hexagonal AlAuTi [P6$_3$/mmc]; r2SCAN; total magnetic moment per atom: 0.00 μB/atom
orthorhombic Br$_2$Sr [Pnma]; r2SCAN; total magnetic moment per atom: 0.00 μB/atom
tetragonal CaN$_6$Nd$_2$Ta$_2$ [I4/mmm]; r2SCAN (remark: 4f moments left out); total magnetic moment per atom: 0.00 μB/atom
monoclinic Co$_2$Ni$_3$Se$_8$ [C2/m]; r2SCAN (remark: the magnetic order is undecided); total magnetic moment per atom: 0.05 μB/atom
tetragonal IrTi; r2SCAN; total magnetic moment per atom: 0.00 μB/atom
orthorhombic O$_6$PbSrTi$_2$ [Amm2]; r2SCAN+U; total magnetic moment per atom: 0.00 μB/atom
Na2ZnSn3 [Cm]; r2SCAN; total magnetic moment per atom: 0.00 μB/atom
tetragonal Cu$_6$NbO$_8$ [I422]; r2SCAN; total magnetic moment per atom: 0.00 μB/atom
B20 NiSi; r2SCAN; total magnetic moment per atom: 0.00 μB/atom
orthorhombic Fe$_2$Hf$_3$Si$_3$ [Cmcm]; r2SCAN; total magnetic moment per atom: 0.00 μB/atom
monoclinic B$_2$FeLi$_3$O$_6$ [P2$_1$/c]; r2SCAN+U; total magnetic moment per atom: 0.00 μB/atom
tetragonal C$_3$OsTh$_3$ [P4/mmm]; r2SCAN; total magnetic moment per atom: 0.00 μB/atom
tetragonal CoNiPt$_2$ [P4/mmm]; r2SCAN; total magnetic moment per atom: 0.93 μB/atom
orthorhombic FeNaO$_2$ [Pna2$_1$]; r2SCAN+U; total magnetic moment per atom: 0.00 μB/atom; vs lab value: FeNaO2 (R-3m): saturation moment per atom = 1.25 μB (in a saturating field, pulsed-field magnetization to 25 T)
monoclinic Ca$_2$Mn$_3$O$_8$ [C2/m]; r2SCAN+U (remark: the magnetic order is undecided); total magnetic moment per atom: 0.69 μB/atom
orthorhombic FeO$_3$Pr; r2SCAN+U (remark: 4f moments left out); total magnetic moment per atom: 0.00 μB/atom